Formula; Symmetry; System; Theory; Remark; Result; experiment
rock salt rubidium chloride; -; -; PBEsol; -; atomic volume 35 Å^3/atom; volume 35.60 Å³/atom (diffraction)
tungsten trioxide (WO3); P-42_1m; (110) in-plane biaxial strain of +1.5%; r2SCAN; doubtful; hole conductivity effective mass (directional harmonic mean) 1.648 mₑ; -
Li2NiBr5; Cm; +0.8% biaxial strain in the (010) plane; r2SCAN; -; largest atomic spin magnetic moment 0.737 Bohr magnetons; -
W-Pd compound WPd7; I4/mmm; pressurized to 1.5 GPa; r2SCAN; -; atomic volume 15 Å^3/atom; -
Ga2SeS; R3m; -1% biaxial strain in the (0001) plane; HSE06@PBE; -; calculated lowest direct band-gap energy E_dir 2.352 eV; -
Pd-Al compound PdAl2; Fm-3m; (110) in-plane biaxial strain of -0.5%; HSE06; -; atomic volume 17 Å^3/atom; -
In2CaSiO6; Cc; -; GLLB-SC; -; calculated E_gap 4.4 eV; -
Ru-Co-Ni compound RuCo3Ni3; R3m; -; SevenNet-0 (machine-learned potential); -; formation energy 0.1 eV per atom; -
CoB; Pnma; +1.5% biaxial strain in the (100) plane; TM; -; "electronic DOS in a window of about ±0.2 eV centered on the Fermi energy 0.190 states/eV per atom; strain energy Es 5.239 meV/atom; mean in-plane stress (negative in compression) 7.717 GPa"; -
Al2Se3S2; Cm; +1% [010] uniaxial strain; r2SCAN; -; calculated lowest direct band-gap energy E_dir 2.374 eV; -
silver cobalt tin sulfide (Ag2CoSnS4); I-4; -; HSE06; -; electron effective mass 0.29 mₑ; -
NbHfS3Te; P3m1; -1.5% [1-100] uniaxial strain; r2SCAN+rVV10; -; calculated E_gap 0.0 eV; -